Simulation summary

[r2SCAN meta-GGA] SiS2 in Pna21: computed smallest direct gap = 3.632 eV
[PET-MAD-S 1.6 (machine-learned potential)] RbNa2H3 in Immm, No. 71: energy of formation = -0.24 eV per atom
[r2SCAN meta-GGA] Cd4HgS3Te2 in R3m, No. 160: lattice constant a = 4.352 Å, lattice constant c = 53.41 Å, density = 5.696 g/cm³, mean distance to the nearest neighbour = 2.626 Å
[DFT (PBEsol)] In5GaAs2P4 in C2, No. 5: energy of formation = -0.23 eV per atom
[r²SCAN+D3(BJ)-ATM] CaI2 in P-62m, No. 189: energy of formation = -1.95 eV per atom [measured: CaI2 (P-3m1): formation enthalpy = -127.8 kcal/mol]
[LDA (VWN)] Ti2N in Cmcm, No. 63: density of states within about 0.2 eV of the Fermi level = 0.521 states/eV per atom
[WC] SnSi5 in Imm2, No. 44, -4.5% axial strain along [001] at fixed cross-section: computed band gap = 0.00 eV
[r2SCAN meta-GGA] CuPS3 in P42/mnm, at 6 GPa: static permittivity = 9.2
[MS1] MoAl5 in R-3c, No. 167: density of states within about 0.4 eV of the Fermi level = 0.273 states/eV per atom
[r²SCAN+SOC] Pt2Zn4AlSi in P-6m2, No. 187: density of states within about 0.2 eV of the Fermi level = 0.142 states/eV per atom
[MACE-MPA-0 (machine-learned potential)] ZrAgCuSn in F-43m, No. 216 (remark: without LO-TO splitting): top optical phonon = 149 cm⁻¹
[HSE06 hybrid DFT] Pb3CdTe4 in Pmmm, No. 47, (001) in-plane biaxial strain of -2% (remark: doubtful): energy relative to the unstrained cell = 7.323 meV/atom
[GLLB-SC] SnBr2 in C2/m, No. 12: computed band gap = 3.12 eV [measured: SnBr2 (Pnma): band gap = 3.4 eV]
[DFT (PBEsol)] TaTi3S4Se4 in P3m1: density of states within about 0.4 eV of the Fermi level = 0.591 states/eV per atom
[TM] Hg3Be3Se4Te2 in P3m1: energy of formation = -0.24 eV per atom
[EAM (force field)] CoNiCu in Imm2, No. 44: volume = 11.3 Å³ per atom
[r2SCAN meta-GGA] YScSbAsO8 in I-4m2, No. 119: highest zone-centre vibration of the computed cell = 900.8 cm⁻¹, energy of mixing from YScAs2O8 and YScSb2O8 in the I-4m2 structure = -10.13 meV/atom
[evGW@r²SCAN] In2GaAl2N5 in Imm2, No. 44: computed smallest direct gap = 2.349 eV
[r2SCAN meta-GGA] rock-salt TaC in Fm-3m, -0.5% biaxial strain in the (110) plane: volume = 11.0 Å³ per atom [measured: unstrained TaC (Fm-3m): volume = 11.04 Å³/atom (diffraction)]
[vdW-DF3-opt1] CsBeAs in P-6m2, No. 187: energy of formation = -0.42 eV per atom
[PET-OMAD-S (machine-learned potential)] VW2CN2 in C2: energy of formation = -0.67 eV per atom
[r2SCAN meta-GGA] Y2C electride in R-3m, No. 166, (0001) in-plane biaxial strain of -0.8% (remark: without LO-TO splitting): top optical phonon = 410 cm⁻¹
[HSE06 hybrid DFT] CoPdNi2 in P4/mmm (remark: doubtful: it relaxed to a cell whose proportions differ from the given one's by over 8%): lowest optical phonon at the zone centre (negative if imaginary) = 141.6 cm⁻¹
[AM05] Pd3Ga in Pm-3m, No. 221: lowest optical phonon at the zone centre (negative if imaginary) = 129.1 cm⁻¹